DFT results

With PET-OMAD-S (machine-learned potential), we obtain for SrPbTi2O6 in I-42m ((001)-plane biaxial strain: +4.5%, cell clamped out of plane) an energy relative to the unstrained structure of 53.34 meV atom⁻¹ and a mean in-plane normal stress in the tension-positive convention of 14.54 GPa.
With PET-OMAD-S (machine-learned potential), we obtain for GaB3N2Sb2 in P3m1 a wavenumber of the lowest-lying optical phonon at the Brillouin zone centre (negative if imaginary) of 34.71 cm^-1.
Calculations on ScBiAl2O6 in R3 (biaxial ε_∥ = +3%, (0001) plane) with PBE yield an energy relative to the unstrained structure of 23.09 meV atom⁻¹ and a mean in-plane normal stress in the tension-positive convention of 11.33 GPa.
When unstrained NiSi2 (Fm-3m) is measured, the volume is 13.17 Å³/atom (diffraction). Calculations on NiSi2 in Fm-3m (+1.2% biaxial strain in the (001) plane) with LDA yield a mean atomic volume of 13 A^3/atom.
Calculations on WMoO6 in P4mm with PBEsol yield a mean atomic volume of 14 A^3/atom.
Calculations on HfSnS4 in Pc with PBE yield an average distance from the Sn site to its 7 nearest neighbors of 2.708 Å.
With WC, we obtain for LaFe2Si2 in I4/mmm a DOS near E_F (about ±0.2 eV) of 0.692 states/eV per atom.
With LDA, we obtain for Tl2ClI in R-3m a wavenumber of the lowest-lying optical phonon at the Brillouin zone centre (negative if imaginary) of 40.71 cm^-1.
Calculations on Cu2WS2Se2 in P2 (+1.5% uniaxial strain along [010]) with rev-vdW-DF2 yield a calculated E_gap of 1.0 eV.
With MACE-MPA-0 (machine-learned potential), we obtain for Sc3NiSi3 in C2/m (biaxial ε_∥ = -3%, (001) plane) an energy relative to the unstrained structure of 19.69 meV atom⁻¹ and a mean in-plane normal stress in the tension-positive convention of -6.560 GPa.
With PBEsol, we obtain for TiWCo4 in F-43m a calculated E_gap of 0.0 eV.
With PBEsol, we obtain for Rb3TaO8 in I-42m a calculated E_gap of 3.2 eV.
Calculations on Sr2TiRuO6 in I4/m with PBE yield a mean atomic volume of 12 A^3/atom.
Calculations on ordered Ga0.5Al0.5BN2 in Cm (biaxial ε_∥ = -2.4%, (001) plane) with PBEsol yield a longest N bond length in the first coordination shell of 1.836 Å and a relative change in the (001) interplanar spacing of 1.253 %.
Measurements on unstrained NbC (NaCl type, Fm-3m) find a bulk modulus of 311 GPa. With PET-OMAD-S (machine-learned potential), we obtain for niobium carbide (NbC) in P63/mmc (at the lattice parameters of NbN) a B_0 of 351 GPa.
With PET-OMat-S (machine-learned potential), we obtain for Sr3CoFe2O6 in P4/mmm a B_0 of 92 GPa.
With LDA, we obtain for ordered Hg0.5Zn0.5S in P3m1 (biaxial ε_∥ = +1.6%, (0001) plane) an energy relative to the unstrained structure of 3.528 meV atom⁻¹ and a mean in-plane normal stress in the tension-positive convention of 1.723 GPa.
Calculations on a 2D form of SrBiS2F with SevenNet-l3i5 (machine-learned potential) yield a heat of formation of -1.8 eV atom⁻¹.
Calculations on Sr2HfTaO6 in I4/m with PBEsol yield a ρ of 7.927 g/cm3, a mean nearest-neighbour distance of 2.140 Å, an a-axis length of 5.686 Å, a c-axis length of 8.172 Å and an average distance from the Ta site to its 6 nearest neighbors of 2.010 Å.
With PBEsol, we obtain for ordered Hf1.5Zr0.5CN in Pm (under uniaxial strain of +1% in the [001] direction, other dimensions fixed) a calculated E_gap of 0.0 eV.
Calculations on ordered AuCl0.5Br0.5 in P3m1 with SevenNet-l3i5 (machine-learned potential) (remark: doubtful: it relaxed to a cell whose proportions differ from the given one's by over 8%; without LO-TO splitting) yield a maximum zone-center phonon frequency (no LO-TO splitting) of 234 cm^-1.
With r2SCAN+D3(BJ), we obtain for WTi2ReS8 in Pmm2 a DOS near E_F (about ±0.4 eV) of 0.358 states/eV per atom.
Calculations on InAu3 in Fm-3m with PBEsol yield a heat of formation of -0.1 eV atom⁻¹.
Calculations on BaSrHfTiO6 in Pmm2 with PBEsol yield a conduction-band effective mass of 0.65 m₀.